the ruthenium cobalt nickel silicide RuCo2NiSi8 in Pmmm was studied in PBEsol, where its near-Fermi-level density of states (DOS, window half-width ≈ 0.4 eV) equals 0.338 states/eV per atom.

Within PET-OMat-S (machine-learned potential), cubic double perovskite La2MnCoO6 in Fm-3m is found to have a Hill-averaged shear modulus GH of 60.16 GPa, a Young's modulus (Voigt–Reuss–Hill average) of 162.1 GPa, an elastic stiffness constant C11 of 242.8 GPa, an elastic stiffness constant C12 of 143.3 GPa, an elastic stiffness constant C44 of 68.32 GPa and a VRH Poisson's ratio of 0.347.

Within GW (G0W0@PBE), perovskite cesium calcium fluoride is found to have a theoretical energy gap of 10.44 eV.

Within vdW-DF-cx, the tungsten chromium oxide WCrO6 in Amm2 is found to have a me* of 0.50 m₀.

Mo1 Se3 Te1 Ti1 in P2_1/m (uniaxial ε_[100] = +1%, ε⊥ = 0) was studied in r2SCAN+rVV10, where its near-Fermi-level density of states (DOS, window half-width ≈ 0.4 eV) equals 0.297 states/eV per atom.

C2 I2 Sr1 Zr1 in Cm (+0.8% biaxial strain parallel to (001)) was studied in PBE+D3(BJ), where its first-shell Zr bond distance (max.) equals 2.648 angstrom and its lattice strain Δd/d0 of the (001) planes equals -0.446 %.

Within LAK, Pd3Cu3Sn2 in R-3m is found to have a near-Fermi-level density of states (DOS, window half-width ≈ 0.2 eV) of 0.283 states/eV per atom.

Within PBEsol, pyrochlore Lu2Zr2O7 is found to have an elastic stiffness constant C44 of 83.20 GPa, a VRH Poisson's ratio of 0.281, a longitudinal wave speed cL in a polycrystal of 6.256 km s⁻¹, a transverse elastic wave velocity in the polycrystal of 3.451 km s⁻¹ and a Debye characteristic temperature from elastic data of 491.5 K.

Within PET-MAD-S 1.6 (machine-learned potential), La3AlP in Pm-3m is found to have a Hill-averaged shear modulus GH of 26.42 GPa, a Young's modulus (Voigt–Reuss–Hill average) of 66.70 GPa, an elastic stiffness constant C11 of 130.1 GPa, an elastic stiffness constant C12 of 5.13 GPa, an elastic stiffness constant C44 of 13.55 GPa and a VRH Poisson's ratio of 0.262.

Within LDA, MgBi2TiO6 in R3 (+0.8% biaxial strain in the (0001) plane) is found to have an atomic volume of 12.1 Å³ per atom.

ZrTaSiGe in Pmn21 was studied in PBE, where its near-Fermi-level density of states (DOS, window half-width ≈ 0.2 eV) equals 0.448 states/eV per atom.

Within r2SCAN+rVV10, the barium calcium zirconium oxide BaCaZr2O6 in Cmmm is found to have a me* of 0.53 m₀.

ScInN2 in C2/m (+1.5% shear strain between [001] and [010]) was studied in PBEsol, where its theoretical energy gap equals 1.43 eV.

Within PBE, Pb2AsVO6 in P4/mmm is found to have a DOS at the Fermi level of 0.237 states/eV per atom, a spin polarization near the Fermi level of 65.93 % and a maximum atom-resolved spin moment of 1.080 Bohr magnetons.

alpha-sodium metaaluminate in R-3m was studied in PBE, where its bulk modulus K equals 133 GPa.

Within PBEsol, the yttrium gallium aluminum nitride YGa2Al3N6 in P3m1 (+3% biaxial strain parallel to (11-20)) is found to have a me* of 0.21 m₀.

Within rev-vdW-DF2, BaO in P4/nmm (on the lattice of PbO) is found to have a theoretical energy gap of 2.05 eV. Experimentally, unstrained BaO (cubic, Fm-3m) has a band gap of 3.8 eV (300 K).

Within PBE, the indium gallium aluminum nitride InGaAlN3 in Cm (applied [001]–[010] shear of +2.25%) is found to have a me* of 0.13 m₀.

Within PBE, C1 Ga2 S1 in R3m (uniaxial [0001] strain of +1%) (remark: doubtful) is found to have an average ε∞ of 8.126 and a long-wavelength index of refraction (isotropic average) of 2.851.

Within SevenNet-l3i5 (machine-learned potential), LiBiO3 in R3 is found to have a formation energy per atom of -1.10 eV atom⁻¹.

Within PBE, the hafnium titanium oxide HfTi3O8 in Cm is found to have a theoretical energy gap of 1.97 eV.

Within LDA, In4 N2 P1 Sb1 in Cm (-1% biaxial strain parallel to (001)) is found to have an atomic volume of 21.5 Å³ per atom.

niobium arsenide in I4_1md (in the NbP lattice) was studied in HSE06, where its theoretical energy gap equals 0.00 eV. When unstrained NbAs (I41md) is measured, the band gap is 0 eV (metallic, no gap).

the gallium yttrium phosphide GaYP2 in P3m1 was studied in PET-MAD-S 1.6+D3(BJ) (machine-learned potential), where its formation energy per atom equals -0.73 eV atom⁻¹.